Simulation summary

crystal	symmetry	system	functional	remark	highest Γ-point phonon frequency [1/cm]	measured
Ga7Cu	Fm-3m	-	r²SCAN	without LO-TO splitting	176	-
wolframite-type zinc molybdenum oxide	-	-	PET-OMat-S (machine-learned potential)	without LO-TO splitting	801	highest zone-centre phonon 878 cm⁻¹ (powder, FT-Raman)
Ti2InN	P63/mmc	-	r²SCAN	without LO-TO splitting	576	-
GaInCa6O2	Fm-3m	at 1 gigapascals	MACE-MPA-0 (machine-learned potential)	without LO-TO splitting	305	-
HgRh2Nb	I4/mmm	-	SevenNet-l3i5 (machine-learned potential)	doubtful: it relaxed to a cell whose proportions differ from the given one's by over 8%; without LO-TO splitting	166	-
AZTS (Ag2ZnSnS4)	Pc	+1.5% biaxial (001) strain at constant perpendicular cell length	GGA-PBEsol	without LO-TO splitting	331	-
TiHfNS	P63mc	-	MACE-MPA-0 (machine-learned potential)	without LO-TO splitting	379	-
CuAuCo	P3m1	(11-20) in-plane biaxial strain of +3%	r²SCAN	without LO-TO splitting	213	-
Ga4Ta4Sc3Hf	I4mm	-4.5% strain along [100], no Poisson relaxation	SevenNet-0 (machine-learned potential)	without LO-TO splitting	233	-
FeC2N2S2	C2/m	uniaxially strained by -1.5% along [100]	rVV10	not the ground state; without LO-TO splitting	2052	-
chalcopyrite silver indium ditelluride	-	at 1 gigapascals	PET-MAD-S 1.6 (machine-learned potential)	without LO-TO splitting	166	AgInTe2 (I-42d) at ambient pressure: highest zone-centre phonon 168 cm⁻¹ (far-infrared reflectivity)
PbZnCuAgSe4	I-4	-	PET-OMat-S (machine-learned potential)	without LO-TO splitting	192	-
Al4NPAs2	P-42m	-	GGA-PBEsol	without LO-TO splitting	502	-
ReVSb4	Cm	-	r²SCAN	without LO-TO splitting	272	-
Tl2YLaTe3S	Pm	-	r²SCAN	without LO-TO splitting	216	-
InHg2CuTe4	Cm	+3.6% biaxial (010) strain at constant perpendicular cell length	GGA-PBEsol	without LO-TO splitting	150	-
ordered In0.25Al0.75Sb	P3m1	-	LDA	without LO-TO splitting	328	-
Sn2Au	R-3m	+0.75% shear, axes [11-20] and [0001]	HSE	without LO-TO splitting	104	-
SnPb2MgTe4	P2/m	-	r²SCAN	without LO-TO splitting	160	-
cesium lead tribromide (CsPbBr3)	R-3c	-	r²SCAN	without LO-TO splitting	158	-
SnHgCuNaSe4	I-4	-	SevenNet-0 (machine-learned potential)	without LO-TO splitting	196	-
CuAcTeO6	P312	+3.6% shear, axes [11-20] and [0001]	HSE	without LO-TO splitting	735	-
SiSn	P-6m2	+2% biaxial strain in the (0001) plane	r²SCAN	without LO-TO splitting	434	-
Ga2Zr	P6/mmm	+3% shear, axes [0001] and [11-20]	GGA-PBEsol	without LO-TO splitting	300	-
ordered Cd0.25Hg0.75Te	I-42m	at 1 gigapascals	Stillinger-Weber (force field)	without LO-TO splitting	191	-
Li2GaBSe4	I-4	-	GGA-PBEsol	without LO-TO splitting	571	-
BiTlMgCl6	P312	(11-20) in-plane biaxial strain of -1.2%	GGA-PBEsol	without LO-TO splitting	273	-
In2AsN	P4/mmm	at 2 GPa	HSE	without LO-TO splitting	266	-
silver aluminum oxide (AgAlO2)	P63/mmc	-	r2SCAN+D3(BJ)	without LO-TO splitting	817	AgAlO2 (3-layer polytype, R-3m): highest zone-centre phonon 711 cm⁻¹ (powder, Raman)
ordered Hf1.5Zr0.5Sn	P-4m2	(001) in-plane biaxial strain of -1%	r²SCAN	without LO-TO splitting	238	-
PtMo3Nb4	Pmmm	-	HSE	without LO-TO splitting	264	-
ramsdellite-type titania	-	at 5 gigapascals	HSE	without LO-TO splitting	911	TiO2 (rutile, P42/mnm) at ambient pressure: highest zone-centre phonon 826 cm⁻¹ (Raman)